Computed values

Compound & Symmetry & Case & Functional & Remark & Result & measured \\
\hline
TaPt$_{2}$ & Cmcm, No. 63 & (001) facet, film thickness 9.5 Å & r2SCAN meta-GGA & - & density of states within about 0.2 eV of the Fermi level 0.524 states/eV per atom & - \\
Mg$_{3}$Al$_{2}$Se$_{6}$ & R3, No. 146 & - & DFT-LDA & - & calculated widest gap near the Fermi level 2.033 eV; calculated gap between filled and empty levels 2.033 eV & - \\
SnSiBi2Te6 & P31m & - & vdW-DF-C09 & - & volume 33.9 Å³/atom & - \\
NbTeBr3 & P2/c & As substituting for Te, 1 in 8 & rVV10 & - & calculated gap between filled and empty levels 0.141 eV & - \\
GaSBr & Pmn21 & sheet, 1 layer & HSE06+D3 & - & calculated band gap 3.69 eV & - \\
TaMoSi & P-62m & - & DFT (PBEsol) & - & density of states within about 0.4 eV of the Fermi level 0.385 states/eV per atom & - \\
Pt4SSe5Te2 & Pm & - & r²SCAN+D3(BJ) & - & lattice constant a 6.569 Å; lattice constant b 3.788 Å; lattice constant c 10.33 Å & - \\
SrPdAg$_{4}$ & P$\bar{6}$m2, No. 187 & point defect $\mathrm{O_{i}}^{0}$, supercell of 36 atoms & r2SCAN meta-GGA & doubtful & density of states within about 0.4 eV of the Fermi level 0.247 states/eV per atom & - \\
Zr$_{2}$C & R$\bar{3}$m, No. 166 & (11$\bar{2}$0) facet, film thickness 6.6 Å & DFT (PBEsol) & - & surface energy 2.65 J/m2 & - \\
ScNiAlO$_{4}$ & Imma, No. 74 & point defect $\mathrm{V_{O}}^{0}$ (2-fold site), 28-atom host supercell, chemical potentials taken from the elemental phases & r²SCAN+rVV10 & not the ground state; doubtful: it includes the strain energy of another functional's geometry & defect formation energy 6.08 eV & - \\
Cd$_{4}$Hg$_{3}$Te$_{7}$ & Imm2, No. 44 & point defect $\mathrm{Cd_{i}}^{0}$, 28-atom host supercell, chemical potentials taken from the elemental phases & HSE06 hybrid DFT & doubtful: it includes the strain energy of another functional's geometry & defect formation energy 1.21 eV & - \\
ordered W$_{0.5}$Mo$_{0.5}$Te$_{2}$ & - & 2D sheet & HSE06 hybrid DFT & - & calculated widest gap near the Fermi level 1.506 eV; calculated gap between filled and empty levels 1.506 eV & - \\
beta-GaS & - & point defect $\mathrm{Ir_{S}}$, substituted fraction x = 1/16 & HSE06 hybrid DFT & - & calculated widest gap near the Fermi level 1.337 eV; calculated gap between filled and empty levels 0.000 eV & undoped GaS (beta polytype, hexagonal, P63/mmc): band gap 2.59 eV (77 K) \\
Sc$_{8}$AsP$_{5}$S$_{2}$ & Immm, No. 71 & - & DFT (PBEsol) & - & energy of formation -1.70 eV/atom & - \\
Pt & - & (111) surface slab, ~9 Å thick, outermost Pt replaced by Ni & DFT (PBEsol) & - & density of states within about 0.2 eV of the Fermi level 1.836 states/eV per atom; spin polarisation near the Fermi level -69.21 %; largest spin moment on one atom 0.894 μB & - \\
Ga$_{9}$Al$_{16}$Pb$_{2}$P$_{18}$As$_{9}$ & Imm2, No. 44 & dopant pair: middle & DFT (PBEsol) & - & lattice constant a 11.83 Å; lattice constant b 11.83 Å; lattice constant c 16.78 Å; shortest distance between the two Pb atoms 5.500 Å & - \\